Simulation summary

Compound & Space group & Case & Theory & Volume [Å³/atom] & measured \\
\hline
In6WO12 & R-3 & +2.4% uniaxial strain along [0001] & PBEsol & 12.5 & unstrained In6WO12 (R-3): volume = 12.19 Å³/atom (diffraction) \\
SrCu2CdSb2 & P-3m1 & - & LDA & 21.3 & - \\
LuOSi & R-3m, rhombohedral & - & r2SCANh & 16.3 & - \\
Al2As3In4N3 & Amm2, orthorhombic & - & rVV10 & 20.8 & - \\
F2O3S2Sn & P3121, trigonal & - & rev-vdW-DF2 & 15.5 & - \\
Pb4Sn2SeTe5 & P3m1 & - & LDA & 30.7 & - \\
bismuth iridate & Fd-3m, cubic & - & PBEsol & 12.5 & - \\
MgPbS2 & P3m1, trigonal & at p = 8 GPa & optB86b-vdW & 24.1 & - \\